1. Fr2PdPtO4 (Amm2): HISS average volume per atom 25.3 Å³/atom
2. wolframite-type NiMoO4 (P2/c), -2% biaxial strain in the (001) plane: DFT-r2SCAN (remark: not the ground state) average volume per atom 10.2 Å³/atom
3. InCuSSe (I212121), -2.25% axial strain in the [001] direction: WC average volume per atom 22.3 Å³/atom
4. germanium nitride (P31c), -2.4% axial strain in the [11-20] direction: MACE-MPA-0+D3(BJ) (machine-learned potential) average volume per atom 12.5 Å³/atom
5. ordered Mg0.25Hg0.5Zn0.25Te (Pmm2): r²SCAN0 average volume per atom 32.7 Å³/atom
6. indium vanadate-V: BEEF-vdW average volume per atom 11.5 Å³/atom [experimental value: InVO4 (Cmcm): volume 13.53 Å³/atom (diffraction)]
7. MoTiSi (Ima2): DFT-HSE06 average volume per atom 14.6 Å³/atom
8. ordered Zr0.25Ti0.25Hf0.5O2 (Immm): PET-OMAD-S (machine-learned potential) average volume per atom 11.9 Å³/atom